Computed values

| crystal | space group | system | lab value | functional | computed band-gap energy [eV] |
|---|---|---|---|---|---|
| VW2N3 | Cm, no. 8 | using the TaW2N3 cell parameters | - | DFT (r2SCAN) | 0.0 |
| Y4LiZn | P4/mmm, no. 123 | - | - | hybrid DFT (HSE06) | 0.0 |
| EuAgSeF | P4/nmm | - | band gap = 2.11 eV (powder, diffuse reflectance spectroscopy) | SOGGA | 0.0 |
| Ag2HgGeSSe3 | Cm, no. 8 | - | - | HLE16 | 0.7 |
| Co3Zn | P-6m2, no. 187 | - | - | HSE12 | 0.0 |
| InGa2BP4 | R3m, no. 160 | +1% (0001) biaxial strain, out-of-plane dimension fixed | - | evGW0@r2SCAN | 0.9 |
| CaY2Cu | P4/mmm, no. 123 | - | - | hybrid DFT (HSE06) | 0.0 |
| MgCd2HgTe4 | Amm2, no. 38 | - | - | r2SCAN+D3(BJ) | 0.9 |
| CaMgPd2Al2 | P-3m1 | - | - | DFT (r2SCAN) | 0.0 |
| Sc4HfCu | P4/mmm, no. 123 | using the Sc4HfAg cell parameters | - | HISS | 0.0 |
| Cd3HgTl4Cl4 | I-42m, no. 121 | - | - | HSE12 | 0.0 |
| FePtCoNi5 | P4/mmm, no. 123 | - | - | hybrid DFT (HSE06) | 0.0 |
| In3GaAlAs2Sb3 | Cm, no. 8 | - | - | hybrid DFT (HSE06) | 0.6 |
| Y3Ru2Ni | P4/mmm, no. 123 | +2% (110) biaxial strain, out-of-plane dimension fixed | - | DFT-PBEsol | 0.0 |
| H-LaBO3 | P2_1/m, no. 11 | - | - | DFT (r2SCAN) | 4.8 |
| In2GaP3 | I-4m2, no. 119 | (001) in-plane biaxial strain of -0.75% | - | vdW-DF2 | 0.0 |
| TaTiMo10 | C2/m, no. 12 | - | - | hybrid DFT (HSE06) | 0.0 |
| CsRbV2N4 | F-43m, no. 216 | - | - | DD-RSH-CAM | 1.4 |
| TeSe2 | C2/m, no. 12 | - | - | HISS+SOC | 0.3 |
| Zn5Sn3Se8 | R-3m, no. 166 | - | - | hybrid DFT (HSE06) | 0.0 |
| Ca2Ta2O7 | Fd-3m | -1.5% uniaxial strain along [111] | - | hybrid DFT (HSE06) | 3.8 |
| MgCdSSe | P3m1, no. 156 | - | - | hybrid DFT (HSE06) | 2.4 |
| GaAl2P2As | P3m1 | +2.25% biaxial strain in the (0001) plane, other dimensions held | - | M06-SX | 2.2 |
| MgZnSe2 | R3m, no. 160 | -3.6% (0001) biaxial strain, out-of-plane dimension fixed | - | GW (G₀W₀@PBE) | 3.2 |
| SrAuIn2Ge | I4mm, no. 107 | uniaxial [110] strain of -0.5% | - | HSE03 | 0.0 |
| AgMn2InTe4 | I-42m, no. 121 | - | - | DD-RSH-CAM | 2.1 |
| In4AuSb5 | I-4, no. 82 | - | - | r2SCAN+D3(BJ) | 0.0 |
| Rb2Li2MgZnSe4 | C222, no. 21 | - | - | evGW0@PBEsol | 3.8 |
| CdN6 | C2 | - | - | DD-r2SCANH | 4.8 |
| SrCuGaN | P4/nmm, no. 129 | - | - | HISS+SOC | 0.0 |
| Ag5Pb | R32, no. 155 | - | - | LDA (VWN) | 0.0 |
| GeSi3 | P-4m2, no. 115 | uniaxial [100] strain of +0.8% | - | r2SCANh | 1.1 |